Calculated properties

* cubic CsK (Pm-3m): r²SCAN volume per atom 98.3 Å³/atom
* monoclinic GdNb3O9 (C2/m): PBE+U ΔH_f -3.22 eV per atom
* monoclinic PbCdS2 (Cm), -1.5% uniaxial deformation along [001]: GGA-PBE longest Pb bond length in the first coordination shell 3.016 Å, mean ε_trans 0.513 %
* beta-GaS (P63/mmc), -1.5% biaxial strain in the (0001) plane: MACE-MPA-0+D3(BJ) (machine-learned potential) volume per atom 21.4 Å³/atom [measured: unstrained GaS (P63/mmc): volume = 21.57 Å³/atom (diffraction)]
* Cd3ZnS3Se (R3m), +2.4% biaxial strain in the (10-10) plane, other dimensions held: HSE theoretical band gap 1.97 eV
* orthorhombic Ba2SrZr3O9 (Amm2), keeping the Ba2SrTi3O9 lattice: PW91 theoretical direct band gap 3.488 eV
* monoclinic CoPt7Ni6 (C2/m): EAM (force field) frequency of the lowest Γ-point optical mode (negative values denote imaginary frequencies) 45.70 cm⁻¹
* KNa2AgO2 (I4mm): GGA-PBEsol density 3.417 g/cm^3, average nearest-neighbor distance ⟨d_NN⟩ 2.197 Å, a 4.366 Å, cell parameter along the c axis 11.47 Å, ⟨d⟩ from the Ag site to its 2 NNs 2.000 Å